Calculated properties

| Formula | Symmetry | Case | Method | Remark | Result | observed |
|---|---|---|---|---|---|---|
| NbSe2 | P63/mmc | sheet, 4 layers | LDA | - | work function 5.86 eV | NbSe2 (P63/mmc): work function 5.9 eV |
| Ni3Co4Mn | P-4m2, no. 115 | Fe-for-Co substitution (FeCo) (site 3 of 3), dopant: Fe, 25% | vdW-DF-C09 | - | density of states within about 0.4 eV of the Fermi level 1.281 states/eV per atom; spin polarisation near the Fermi level -9.72 %; net spin moment of the cell 11.01 μB; largest spin moment on one atom 2.578 μB | - |
| tellurite (tellurium dioxide) | - | two-dimensional crystal, 2 monolayers | r²SCAN | - | hole mass (harmonic mean over directions) 0.574 m_e | - |
| FeNiB2 | Amm2 | (010) surface, 4.3 Å film | PET-OMat-S (machine-learned potential) | - | surface energy 2.84 J/m² | - |
| carbon | - | two-dimensional crystal | PBE+D4 | - | work function 4.26 eV | - |
| (11-20)-oriented ferroelectric lithium niobate surface | - | 5.2 Å thick film | HSE06@PBE | - | calculated band gap 5.44 eV | bulk LiNbO3 (trigonal, R3c): band gap 4.0 eV |
| 2H-WSSe | P63mc | sheet, 3 layers | rSCAN | doubtful | ionization potential 3.85 eV | - |
| PaBr4 | I41/amd | - | GGA-PBEsol | - | largest spin moment on one atom 0.922 μB | - |